Calculated properties

r²SCAN predicts that sillimanite (Al2O5Si) in Pnma has a volumetric mass density of 3.24 g/cc, a signed distance to the hull of all other phases (positive above) of -1 meV atom⁻¹ and a cohesive energy per atom of 6.46 eV atom⁻¹. Experimentally, it has a density of 3.2 g/cm³ (sillimanite, specific gravity).

RPBE gives B2 YZn(110) surface (remark: on (110), O next to Y, H to Y and Zn) a RPBE energy of H2O fragments coadsorbed on neighboring sites of -1.89 eV.

r²SCAN gives cubic InN a bulk modulus B of 139 GPa. In experiments on InN (wurtzite, P63mc), the bulk modulus is 139 GPa (from measured elastic constants).

HSE predicts that α-La2S3 has a calculated smallest direct gap of 1.74 eV, a calculated E_g^SOC of 1.69 eV, a volumetric mass density of 4.97 g/cc and a signed distance to the hull of all other phases (positive above) of -60 meV atom⁻¹. In the lab, La2S3 (Pnma) shows a density of 4.9 g/cm³ (α, pycnometry). In the lab, La2S3 (phase not stated) shows a band gap of 2.7 eV. In the lab, La2S3 (γ, Th3P4-defect structure, I-43d) shows an optical gap of 2.8 eV.

HSE06+D3 gives Bi2OSe2 in P4/nmm a net magnetization of 0.00 μ_B/atom.

r²SCAN gives orthorhombic AlNbNi in Amm2 (remark: the magnetic order is undecided) a net magnetization of 0.22 μ_B/atom.

an optimally tuned hybrid (PBE-based, with a spin-orbit correction) predicts that Ag3PO4 in P-43n has a calculated optimally tuned hybrid-functional separation between the lowest direct gap and the fundamental gap of 0.13 eV.

r2SCAN+rVV10 predicts that MgSnBi2 in I-42d has a net magnetization of 0.00 μ_B/atom.

r2SCAN+U predicts that tetragonal MnO4Tb in I41/amd has a bulk modulus B of 139 GPa.

r²SCAN predicts that hexagonal Pd3SrZn2 in P6/mmm has a bulk modulus B of 104 GPa.

a learned potential, on slabs that it relaxed and DFT didn't gives trigonal K6OTe2 in P-3m1 a mean surface energy γ of the equilibrium morphology (slabs relaxed by ML force field, not by DFT) of 0.32 J/m², a relative area of the predominant {hkl} family on the equilibrium crystal shape (ECS), from MLIP-optimized slabs without DFT reoptimization of 30 %, a flatness of the equilibrium crystal shape from slabs relaxed with a machine-learning potential rather than DFT of 1.36, an equilibrium crystal shape (ECS) elongation from MLFF-relaxed slabs without DFT relaxation of 1 and a sphericity Ψ of the Wulff construction from slabs optimized with a machine-learned interatomic potential and not with DFT of 0.942.

r2SCAN+rVV10 predicts that orthorhombic O4Sc4Te3 in Amm2 has an E_f of -2.63 eV atom⁻¹.

r²SCAN gives tetragonal FeSb2Ti4 in I4/mcm an E_f of -0.46 eV atom⁻¹.

r²SCAN gives La4Ni3O10 in Cmce (remark: the magnetic order is undecided) a net magnetization of 0.24 μ_B/atom.

HSE gives orthorhombic HgLu24O48Sr11 in Imm2 a calculated bandgap energy of 3.78 eV.

the study of adsorption in HSE06+D4 (starting from r2SCAN's structures) predicts that the (10-11) surface of Pt3Te2 in R32 has a HSE06-D4 E_ad of H of -0.16 eV, an energy of adsorption of CO from the D4-corrected HSE06 hybrid functional of -1.35 eV and an E_ads(H) − E_ads(CO) (HSE06+D4) of 1.19 eV.

r²SCAN gives orthorhombic AlCo6Mn5 in Cmmm an average vacancy-set energy of 1.97 eV.

the study of doping limits (r2SCAN, against HSE06's band edges) predicts that monoclinic Cu2Nb8O21 in C2/m has an n-type doping limit (E_CBM − E_F) of 1.697 eV.

r²SCAN predicts that orthorhombic NPSc3(201) surface in Pnma has a specific surface energy of 1.35 J/m².

HSE predicts that tetragonal CdO6Sb2 in P42/mnm has a calculated bandgap energy of 2.04 eV. As measured, CdO6Sb2 (P-31m) has a band gap of 3.48 eV (powder, diffuse reflectance).

r²SCAN predicts that a neutral O-site vacancy (V_{O}) in monoclinic MnNiO6Y2 in P21/c (O-rich limit) has a formation energy E_f of 4.29 eV.

r²SCAN gives tetragonal Al4MnRu5 in P4/mmm a bulk modulus B of 218 GPa.

r²SCAN predicts that a neutral Ba-site vacancy (V_{Ba}) in monoclinic Ba2P2S6 in P21/c (Ba-rich limit) has a formation energy E_f of 8.58 eV.

an optimally tuned hybrid (PBE-based, with a spin-orbit correction) gives monoclinic AgAlSSe in Cc a calculated optimally tuned hybrid-functional separation between the lowest direct gap and the fundamental gap of 0.00 eV.

HSEsol predicts that monoclinic CaSc2Se4 in P2/m has a net magnetization of 0.00 μ_B/atom.

r²SCAN predicts that tetragonal AlHfPt5 in P4/mmm has a net magnetization of 0.00 μ_B/atom.

r2SCAN+rVV10 predicts that rhombohedral BS3Y4 in R-3m (remark: the magnetic order is undecided) has a net magnetization of 0.08 μ_B/atom.

r²SCAN gives rhombohedral AlLa3O6 in R-3 a bulk modulus B of 133 GPa.

r²SCAN predicts that Sc2Ni21B6 in Fm-3m has a highest magnetic moment on any atom of 0.42 μ_B, a saturation magnetization of 0.04 T, a modulus of the electron spin polarization P(E_F) of 13 % and a lowest energy among non-FM spin configurations, referenced to FM of 5 meV per magnetic atom.

an independent-particle absorption spectrum (r2SCAN+rVV10, shifted to HSE06's gap) predicts that La2N2S in C2/c (gap: HSE06, wavelength: 589, thickness: 500) has a calculated offset of the absorption edge above E_g of 0.20 eV, a refractive index n (λ = 589 nm) of 3.14 and a birefringence at 589 nm of 0.228.

r2SCAN+rVV10 gives cinnabar-type HgSe in P3221 an E_f of -0.25 eV atom⁻¹. Experiment gives HgSe (sphalerite, F-43m) a formation enthalpy of -58.6 kJ/mol.

r²SCAN gives A15 AuNb3 (remark: the magnetic order is undecided) a highest magnetic moment on any atom of 0.14 μ_B, a saturation magnetization of 0.11 T, a modulus of the electron spin polarization P(E_F) of 14 % and a lowest energy among non-FM spin configurations, referenced to FM of 2 meV per magnetic atom.